formula & symmetry & system & measured & functional & remark & result \\
\hline
BaLa2O4 & Cmcm & neutral La vacancy, 28-atom cell & - & r2SCAN+D3(BJ) & - & calculated maximum gap around the Fermi energy 3.258 eV; calculated HOMO-LUMO gap 0.142 eV \\
Mg2SiO4 & I-42d & Se substituting for O, 1 in 24 & undoped Mg2SiO4 (forsterite, Pnma): optical gap = 7.5 eV (single crystal, onset of absorption, possibly excitonic, band gap may be higher, optical transmission) & DFT-PBEsol & - & calculated maximum gap around the Fermi energy 3.012 eV; calculated HOMO-LUMO gap 3.012 eV \\
Na$_2$KAsI$_6$ & R3, rhombohedral & - & - & LC-ωPBE & - & calculated maximum gap around the Fermi energy 7.957 eV; calculated HOMO-LUMO gap 7.957 eV \\
antifluorite Mg$_2$C & - & germanium-for-magnesium substitution, 1 of 32 replaced & - & r2SCAN+rVV10 & doubtful: the moment doesn't fit the electron count, so bands are partly filled on this k-mesh & calculated maximum gap around the Fermi energy 0.877 eV; calculated HOMO-LUMO gap 0.000 eV \\
AuCs$_2$Sb & Cmcm, orthorhombic & neutral antisite antimony on the gold sublattice, 32-atom host supercell & - & DFT-HSE06 & - & calculated maximum gap around the Fermi energy 1.187 eV; calculated HOMO-LUMO gap 1.187 eV \\
Zn3Al2Sn3N8 & P-4 & Ge substituting for Al (site 2 of 2), 1 in 4 & - & DFT-HSE06 & - & calculated maximum gap around the Fermi energy 1.533 eV; calculated HOMO-LUMO gap 0.000 eV \\
ilmenite NiTiO3 & R-3 & Nb substituting for Ti, 1 in 8 & - & DFT-r2SCAN & not the ground state & calculated maximum gap around the Fermi energy 2.027 eV; calculated HOMO-LUMO gap 0.000 eV \\
ordered Cs$_2$S$_{0.5}$Se$_{0.5}$ & R$\bar{3}$m, rhombohedral & neutral cesium vacancy (10-fold site), 24-atom host supercell & - & vdW-DF-cx & - & calculated maximum gap around the Fermi energy 1.937 eV; calculated HOMO-LUMO gap 0.000 eV \\
ilmenite-type SnCaO$_3$ & - & barium-for-calcium substitution, 1 of 6 replaced & undoped SnCaO3 (R-3): band gap = 4.4 eV (powder, optical absorption) & B1WC & - & calculated maximum gap around the Fermi energy 4.333 eV; calculated HOMO-LUMO gap 4.333 eV \\
SnGeSSe$_3$ & P2$_1$/m, monoclinic & chlorine-for-sulfur substitution, 1 of 4 replaced & - & HSE06+D3(BJ) & - & calculated maximum gap around the Fermi energy 0.637 eV; calculated HOMO-LUMO gap 0.000 eV \\
InNaP & C2/m, monoclinic & lead-for-phosphorus substitution, 1 of 12 replaced & - & DFT-HSE06 & - & calculated maximum gap around the Fermi energy 0.544 eV; calculated HOMO-LUMO gap 0.000 eV \\
Te$_4$O$_9$ & R$\bar{3}$, rhombohedral & tin-for-tellurium substitution (4-fold site), 1 of 8 replaced & - & DSH & - & calculated maximum gap around the Fermi energy 4.273 eV; calculated HOMO-LUMO gap 4.273 eV \\
rhombohedral TiBaO$_3$ & - & hydrogen-for-oxygen substitution, 1 of 21 replaced & undoped TiBaO3 (tetragonal, P4mm): band gap = 3.3 eV & r2SCAN+rVV10 & - & calculated maximum gap around the Fermi energy 2.349 eV; calculated HOMO-LUMO gap 0.000 eV \\
Ga$_5$In$_2$P$_3$Sb$_4$ & P1, triclinic & silicon-for-gallium substitution (site 3 of 5), 1 of 15 replaced & - & DFT-HSE06 & - & calculated maximum gap around the Fermi energy 0.471 eV; calculated HOMO-LUMO gap 0.000 eV \\
Bi$_2$Te$_2$S & P$\bar{1}$, triclinic & - & Bi2Te2S (R-3m): band gap = 0.22 eV (polycrystal, from the Seebeck coefficient against temperature) & DFT-HSE06 & - & calculated maximum gap around the Fermi energy 0.813 eV; calculated HOMO-LUMO gap 0.813 eV \\
MgO$_8$Cl$_2$ & P2$_1$/c, monoclinic & - & - & TASK & - & calculated maximum gap around the Fermi energy 7.919 eV; calculated HOMO-LUMO gap 7.919 eV \\
BeNa$_2$S$_2$ & C2/c, monoclinic & - & - & DFT-HSE06 & - & calculated maximum gap around the Fermi energy 4.615 eV; calculated HOMO-LUMO gap 4.615 eV \\
AlZn$_2$LiO$_4$ & I$\bar{4}$2m, tetragonal & lead-for-aluminum substitution, 1 of 5 replaced & - & DFT-HSE06 & doubtful & calculated maximum gap around the Fermi energy 1.599 eV \\
AlBiF$_6$ & R$\bar{3}$, rhombohedral & neutral krypton in an interstitial position, 32-atom host supercell & - & M06-SX & - & calculated maximum gap around the Fermi energy 7.247 eV; calculated HOMO-LUMO gap 7.247 eV \\
Sn$_2$Pb$_3$S$_3$Se$_2$ & Cm, monoclinic & neutral selenium vacancy (next to 6 Pb), 30-atom host supercell & - & DFT-HSE06 & - & calculated maximum gap around the Fermi energy 0.569 eV; calculated HOMO-LUMO gap 0.569 eV \\
SnW2MoS8 & P-6m2 & - & - & HSE06+D3(BJ) & - & calculated maximum gap around the Fermi energy 0.539 eV; calculated HOMO-LUMO gap 0.539 eV \\
V$_2$BeO$_6$ & C2, monoclinic & nitrogen-for-oxygen substitution (site 3 of 3), dopant: N, 2.78% & - & DSH & - & calculated maximum gap around the Fermi energy 3.871 eV; calculated HOMO-LUMO gap 3.871 eV; total spin moment per cell 1 μ_B; max. atomic spin moment m$_s$ 0.750 μ_B \\
ScTaO4 & P2/m & neutral Ta vacancy, 24-atom cell & - & rVV10 & doubtful: the cell, or its vacuum, may be too small for this result & calculated maximum gap around the Fermi energy 2.811 eV; calculated HOMO-LUMO gap 0.469 eV \\
ZrSe$_2$Br$_2$ & C2/m, monoclinic & - & - & rVV10 & - & calculated maximum gap around the Fermi energy 0.919 eV; calculated HOMO-LUMO gap 0.919 eV \\
Al$_3$Ga$_5$Te$_3$Se$_5$ & P3m1, trigonal & silicon-for-gallium substitution (site 4 of 5), 1 of 15 replaced & - & HSE06+D3(BJ) & doubtful & calculated maximum gap around the Fermi energy 0.770 eV \\
KAsSe$_2$ & Cc, monoclinic & chlorine-for-selenium substitution (site 2 of 4), 1 of 16 replaced & - & B1WC & doubtful & calculated maximum gap around the Fermi energy 1.151 eV; calculated HOMO-LUMO gap 1.151 eV \\
BaIrPdO6 & P312 & - & - & r2SCAN+rVV10 & - & calculated maximum gap around the Fermi energy 0.316 eV; calculated HOMO-LUMO gap 0.316 eV \\
ZnCu$_2$SiS$_4$ & Pmn2$_1$, orthorhombic & cadmium-for-zinc substitution, 1 of 4 replaced & undoped ZnCu2SiS4 (orthorhombic wurtz-stannite, Pmn21): optical gap = 3.25 eV (optical band edge) & DFT-PBEsol & - & calculated maximum gap around the Fermi energy 1.280 eV; calculated HOMO-LUMO gap 1.280 eV \\
La3O4At & P4/mmm & S substituting for O, 1 in 16 & - & SCAN+rVV10 & - & calculated maximum gap around the Fermi energy 2.618 eV; calculated HOMO-LUMO gap 2.618 eV \\
AlLa$_3$O$_6$ & Cmc2$_1$, orthorhombic & - & - & RS-DDH & - & calculated maximum gap around the Fermi energy 6.633 eV; calculated HOMO-LUMO gap 6.633 eV \\
Ga$_2$In$_2$S$_3$Se$_3$ & R3, rhombohedral & - & - & DFT-HSE06 & - & calculated maximum gap around the Fermi energy 0.392 eV; calculated HOMO-LUMO gap 0.392 eV \\
Zr2Ge3SiN8 & Imm2 & neutral N vacancy (next to 3 Ge), 28-atom cell & - & DFT-HSE06 & - & calculated maximum gap around the Fermi energy 0.908 eV; calculated HOMO-LUMO gap 0.000 eV \\